Calculated properties

| formula | space group | case | theory | remark | result | measured |
|---|---|---|---|---|---|---|
| RuRhNiAl3 | P4mm | - | PET-OMat-S (machine-learned potential) | - | Hill shear modulus 101.8 GPa; Hill-averaged Young's modulus 256.8 GPa; C$_{11}$ 292.0 GPa; C$_{12}$ 126.1 GPa; C$_{13}$ 114.5 GPa; C$_{33}$ 317.9 GPa | - |
| wurtzite CdTe | P6$_{3}$mc | - | SevenNet-l3i5+D3(BJ) (machine-learned potential) | - | Hill shear modulus 10.26 GPa; Hill-averaged Young's modulus 28.40 GPa; C$_{11}$ 53.60 GPa; C$_{12}$ 36.42 GPa; C$_{13}$ 29.99 GPa; C$_{33}$ 66.61 GPa | CdTe (F-43m): shear modulus 13.9 GPa (polycrystal), Young's modulus 36.5 GPa |
| HfV4N5 | I4/m | - | PET-OMat-S (machine-learned potential) | - | Hill shear modulus 144.8 GPa; Hill-averaged Young's modulus 364.9 GPa; C$_{11}$ 457.6 GPa; C$_{12}$ 133.0 GPa; C$_{13}$ 117.9 GPa; C$_{33}$ 650.9 GPa | - |
| InGaSb$_{2}$ | P3m1 | - | PBE | doubtful | Hill shear modulus 22.53 GPa; Hill-averaged Young's modulus 56.78 GPa; C$_{11}$ 71.30 GPa; C$_{12}$ 25.95 GPa; C$_{13}$ 18.47 GPa; C$_{33}$ 87.10 GPa | - |
| W$_{2}$IrCo$_{5}$ | Amm2 | - | MACE-MPA-0 (machine-learned potential) | - | Hill shear modulus 148.4 GPa; Hill-averaged Young's modulus 380.6 GPa; ν (Hill average) 0.282; isotropic aggregate V$_{P}$ 5.800 km/s; polycrystalline shear wave velocity 3.195 km/s; θ$_{D}$ from elastic constants 460.5 K | - |
| face-centered cubic Li | - | - | MEAM (force field) | - | Hill shear modulus 5.62 GPa; Hill-averaged Young's modulus 14.74 GPa; ν (Hill average) 0.311 | Li (bcc, Im-3m): shear modulus 4.3 GPa, Young's modulus 11.47 GPa (83 K); Li (cubic, Im-3m): Poisson's ratio 0.3734 (298 K) |
| CV$_{2}$ | P-3m1 | - | PET-MAD-S 1.6 (machine-learned potential) | - | Hill shear modulus 116.9 GPa; Hill-averaged Young's modulus 296.6 GPa; C$_{11}$ 459.9 GPa; C$_{12}$ 87.54 GPa; C$_{13}$ 93.24 GPa; C$_{33}$ 450.9 GPa | - |
| Hg$_{2}$SSe | R-3m | - | MACE-MPA-0 (machine-learned potential) | - | Hill shear modulus 18.20 GPa; Hill-averaged Young's modulus 49.57 GPa; C$_{11}$ 83.88 GPa; C$_{12}$ 47.81 GPa; C$_{13}$ 47.05 GPa; C$_{33}$ 87.21 GPa | - |
| SrCdAsI | Pmm2 | - | SevenNet-l3i5+D3(BJ) (machine-learned potential) | doubtful: it relaxed to a cell whose proportions differ from the given one's by over 8% | Hill shear modulus 4.54 GPa; Hill-averaged Young's modulus 12.77 GPa; ν (Hill average) 0.408; isotropic aggregate V$_{P}$ 2.634 km/s; polycrystalline shear wave velocity 1.039 km/s; θ$_{D}$ from elastic constants 102.8 K | - |
| InGaNAs | P3m1 | - | optB88-vdW | doubtful | Hill shear modulus 25.94 GPa; Hill-averaged Young's modulus 68.82 GPa; C$_{11}$ 96.43 GPa; C$_{12}$ 41.95 GPa; C$_{13}$ 50.90 GPa; C$_{33}$ 121.5 GPa | - |
| Ti2Zn | I4/mmm | on the lattice of Hf2Zn | PET-MAD-S 1.6 (machine-learned potential) | - | Hill shear modulus 34.12 GPa; Hill-averaged Young's modulus 85.04 GPa; C$_{11}$ 99.26 GPa; C$_{12}$ 29.05 GPa; C$_{13}$ 48.15 GPa; C$_{33}$ 60.49 GPa | - |
| NbAs | I41md | on the lattice of NbP | PBE | - | Hill shear modulus 100.7 GPa; Hill-averaged Young's modulus 266.6 GPa; C$_{11}$ 390.8 GPa; C$_{12}$ 221.7 GPa; C$_{13}$ 189.8 GPa; C$_{33}$ 305.9 GPa | - |
| wurtzite HgTe | - | - | PBEsol | - | Hill shear modulus 13.27 GPa; Hill-averaged Young's modulus 36.06 GPa; C$_{11}$ 61.57 GPa; C$_{12}$ 36.93 GPa; C$_{13}$ 28.33 GPa; C$_{33}$ 72.76 GPa | HgTe (F-43m): shear modulus 14.7 GPa, Young's modulus 39.4 GPa (290 K, Hill average from single-crystal stiffnesses) |
| HfSnPtSe6 | P3m1 | - | SevenNet-0+D3(BJ) (machine-learned potential) | - | Hill shear modulus 13.57 GPa; Hill-averaged Young's modulus 35.99 GPa; C$_{11}$ 88.07 GPa; C$_{12}$ 36.13 GPa; C$_{13}$ 19.23 GPa; C$_{33}$ 32.22 GPa | - |
| LuVAg | Fmm2 | - | MACE-MPA-0 (machine-learned potential) | doubtful: it relaxed to a cell whose proportions differ from the given one's by over 8% | Hill shear modulus 32.88 GPa; Hill-averaged Young's modulus 85.82 GPa; largest normal-mode wavenumber at the simulation cell's Brillouin-zone center 174.8 cm⁻¹; ν (Hill average) 0.305; isotropic aggregate V$_{P}$ 3.567 km/s; polycrystalline shear wave velocity 1.889 km/s | - |
| TiSiO$_{4}$ | F-43m | cell parameters taken from SnSiO$_{4}$ | rigid-ion Morse (force field) | - | Hill shear modulus 37.29 GPa; Hill-averaged Young's modulus 93.44 GPa; C$_{11}$ 94.20 GPa; C$_{12}$ 47.44 GPa; C$_{44}$ 51.00 GPa; ν (Hill average) 0.253 | - |
| WMoN$_{2}$ | C2/m | - | PET-MAD-S 1.6 (machine-learned potential) | - | Hill shear modulus 177.2 GPa; Hill-averaged Young's modulus 449.6 GPa | - |
| Sc$_{2}$ZnAl | P4/mmm | - | SevenNet-l3i5 (machine-learned potential) | - | Hill shear modulus 24.92 GPa; Hill-averaged Young's modulus 67.81 GPa; C$_{11}$ 102.9 GPa; C$_{12}$ 61.09 GPa; C$_{13}$ 77.70 GPa; C$_{33}$ 91.83 GPa | - |
| Sr2ZrSnO6 | P4/mmm | - | PBE | - | Hill shear modulus 87.83 GPa; Hill-averaged Young's modulus 220.2 GPa; C$_{11}$ 263.9 GPa; C$_{12}$ 110.0 GPa; C$_{13}$ 75.76 GPa | - |
| Hf$_{5}$C$_{2}$N$_{3}$ | R-3m | - | PET-MAD-S 1.6 (machine-learned potential) | - | Hill shear modulus 154.3 GPa; Hill-averaged Young's modulus 375.0 GPa; C$_{11}$ 418.9 GPa; C$_{12}$ 108.2 GPa; C$_{13}$ 134.3 GPa; C$_{33}$ 382.1 GPa | - |
| InGa$_{4}$N$_{5}$ | R3m | - | PET-OMAD-S (machine-learned potential) | - | Hill shear modulus 84.66 GPa; Hill-averaged Young's modulus 216.9 GPa; C$_{11}$ 295.6 GPa; C$_{12}$ 104.6 GPa; C$_{13}$ 85.46 GPa; C$_{33}$ 347.2 GPa | - |
| In$_{4}$Te$_{2}$SeS | P3m1 | - | PBE+D3(BJ) | - | Hill shear modulus 11.82 GPa; Hill-averaged Young's modulus 30.59 GPa; C$_{11}$ 53.77 GPa; C$_{12}$ 15.65 GPa; C$_{13}$ 14.22 GPa; C$_{33}$ 33.47 GPa | - |
| TaRuCo$_{2}$ | P4/mmm | - | PET-OMat-S (machine-learned potential) | - | Hill shear modulus 118.5 GPa; Hill-averaged Young's modulus 304.6 GPa; C$_{11}$ 336.6 GPa; C$_{12}$ 218.4 GPa; C$_{13}$ 169.3 GPa; C$_{33}$ 340.7 GPa | - |
| TaNbRu$_{2}$ | P4mm | - | PET-OMat-S (machine-learned potential) | - | Hill shear modulus 67.01 GPa; Hill-averaged Young's modulus 182.4 GPa; C$_{11}$ 323.1 GPa; C$_{12}$ 141.5 GPa; C$_{13}$ 186.2 GPa; C$_{33}$ 300.0 GPa | - |
| wurtzite InN | - | - | GFN1-xTB (tight binding) | - | Hill shear modulus 28.57 GPa; Hill-averaged Young's modulus 76.26 GPa; C$_{11}$ 118.8 GPa; C$_{12}$ 56.96 GPa; C$_{13}$ 52.35 GPa; C$_{33}$ 131.0 GPa | C12 104 GPa (wurtzite, 300 K); InN (P63mc): C11 225 GPa (film, grazing-incidence inelastic x-ray scattering), C13 108 GPa (film, grazing-incidence inelastic x-ray scattering), C33 265 GPa (film, grazing-incidence inelastic x-ray scattering) |
| ScTiSO$_{6}$ | P312 | - | MACE-MPA-0 (machine-learned potential) | - | Hill shear modulus 88.71 GPa; Hill-averaged Young's modulus 225.6 GPa; C$_{11}$ 308.6 GPa; C$_{12}$ 110.5 GPa; C$_{13}$ 98.98 GPa; C$_{33}$ 253.9 GPa | - |
| Co$_{3}$NiCu$_{2}$ | Cm | - | EAM (force field) | - | Hill shear modulus 65.43 GPa; Hill-averaged Young's modulus 171.8 GPa; ν (Hill average) 0.313; isotropic aggregate V$_{P}$ 5.201 km/s; polycrystalline shear wave velocity 2.715 km/s; θ$_{D}$ from elastic constants 402.9 K | - |
| Na2Al2SiAs | P4mm | - | PET-OMat-S (machine-learned potential) | - | Hill shear modulus 16.56 GPa; Hill-averaged Young's modulus 42.65 GPa; C$_{11}$ 54.36 GPa; C$_{12}$ 26.70 GPa; C$_{13}$ 21.02 GPa; C$_{33}$ 55.66 GPa | - |
| Sn2SiGe3N8 | Cm | - | PET-OMAD-S (machine-learned potential) | - | Hill shear modulus 140.8 GPa; Hill-averaged Young's modulus 345.4 GPa; ν (Hill average) 0.226; H$_{V}$ (empirical estimate) 21.26 GPa; isotropic aggregate V$_{P}$ 7.782 km/s; polycrystalline shear wave velocity 4.628 km/s | - |
| SiGe | Cm | - | PBE | - | Hill shear modulus 55.81 GPa; Hill-averaged Young's modulus 133.8 GPa | - |
| Pb$_{2}$AlTaO$_{6}$ | P4/mmm | - | SevenNet-l3i5 (machine-learned potential) | - | Hill shear modulus 95.13 GPa; Hill-averaged Young's modulus 240.8 GPa; C$_{11}$ 313.1 GPa; C$_{12}$ 104.1 GPa; C$_{13}$ 112.3 GPa; C$_{33}$ 259.7 GPa | - |
| ScInN2 | P4/mmm | - | r²SCAN | - | Hill shear modulus 126.6 GPa; Hill-averaged Young's modulus 313.1 GPa; C$_{11}$ 395.1 GPa; C$_{12}$ 76.44 GPa; C$_{13}$ 131.7 GPa | - |